Computed values

Compound & Symmetry & Case & experiment & Functional & Remark & V/N [Å^3/atom] \\
\hline
CoPdCu2N & P4/mmm, No. 123 & - & - & PET-OMat-S (machine-learned potential) & - & 11.4 \\
ordered CdS0.25Se0.25Te0.5 & P3m1, No. 156 & - & - & Stillinger-Weber (force field) & - & 29.9 \\
VNb3C2N2 & P3m1, No. 156 & - & - & SevenNet-0 (machine-learned potential) & - & 10.9 \\
ordered Cs0.5Rb0.5AlS2 & C2, No. 5 & uniaxial [010] strain of -3% & - & MACE-MPA-0 (machine-learned potential) & - & 30.5 \\
GaAl5P6 & P-4m2, No. 115 & - & - & PBEsol & - & 20.4 \\
Cs2Cd2F4BrCl & I4mm & - & - & r²SCAN & - & 25.9 \\
KHgBiF6 & P-6, No. 174 & - & - & vdW-DF3-opt1 & - & 14.0 \\
La2In2SiGe3 & P3m1 & - & - & r²SCAN & - & 24.7 \\
SrCu & R-3m, No. 166 & - & - & rSCAN & - & 31.5 \\
ordered In0.25Al0.75Bi & P3m1, No. 156 & - & - & PBEsol & - & 33.4 \\
CoAlSi & P2_1/m, No. 11 & - & - & r²SCAN & - & 13.4 \\
CaZnPb2As4 & I-4, No. 82 & - & - & PET-OMat-S (machine-learned potential) & - & 31.3 \\
Sc3O4Br & P4/mmm, No. 123 & - & - & optB86b-vdW & - & 14.3 \\
ZrFeRhGa & F-43m, No. 216 & (001)-plane biaxial strain: +1.5% & - & MACE-MPA-0 (machine-learned potential) & - & 15.3 \\
ZrMoSi & Fmmm & - & - & PET-OMAD-S (machine-learned potential) & - & 16.1 \\
gamma′-Ni3Al & - & (110)-plane biaxial strain: +3.6% & - & LDA & - & 11.0 \\
Pt2Au3 & R-3m, No. 166 & (0001)-plane biaxial strain: +1% & - & MACE-MPA-0 (machine-learned potential) & - & 17.1 \\
ordered Zn1.5Cd0.5GaPN4 & P1, No. 1 & - & - & HISS & - & 10.8 \\
Pb3BeN2O & P4/mmm, No. 123 & - & - & PBEsol & - & 16.6 \\
ordered GaSe0.75S1.25 & P1, No. 1 & (001)-plane biaxial strain: -1.2% & - & r²SCAN & - & 23.9 \\
Mg3BN3 & P4/mmm, No. 123 & (001)-plane biaxial strain: +1.5% & unstrained Mg3BN3 (P63/mmc): volume 12.46 Å³/atom (diffraction) & LDA & - & 10.8 \\
CaPtSiGe2 & I4mm, No. 107 & - & - & PET-OMat-S (machine-learned potential) & - & 19.5 \\
Nb3Co2In3 & P-62m, No. 189 & - & - & PET-OMat-S (machine-learned potential) & - & 17.5 \\
N & P6_3/mmc, No. 194 & - & - & PET-OMAD-S+D3(BJ) (machine-learned potential) & doubtful: it relaxed to a cell whose proportions differ from the given one's by over 8% & 24.6 \\
KSr2O6I & R-3 & -1.5% biaxial strain in the (11-20) plane & - & LDA & doubtful: the cells may differ in a second way, such as a distortion that only some of them made, so their differences needn't come from the stated change & 14.6 \\
Cs4Li4PoTe3 & I4mm, No. 107 & - & - & r²SCAN+rVV10 & - & 35.1 \\
PtPd2NiGe2 & P-4m2, No. 115 & - & - & SevenNet-l3i5 (machine-learned potential) & - & 15.1 \\
Hg2Cd4SeTe5 & P3m1, No. 156 & - & - & PBEsol & - & 33.3 \\
Ti3Mo3Al2 & Pmm2, No. 25 & - & - & PBEsol & - & 15.3 \\
HfPt3S3Se5 & Pm, No. 6 & - & - & PET-OMAD-S+D3(BJ) (machine-learned potential) & doubtful: it relaxed to a cell whose proportions differ from the given one's by over 8% & 19.0 \\
PbWF6 & Fm-3m, No. 225 & - & - & MS-PBEl & - & 22.2 \\
ordered FrRb3Te1.5Se0.5 & Fmm2, No. 42 & - & - & PBEsol & - & 50.3 \\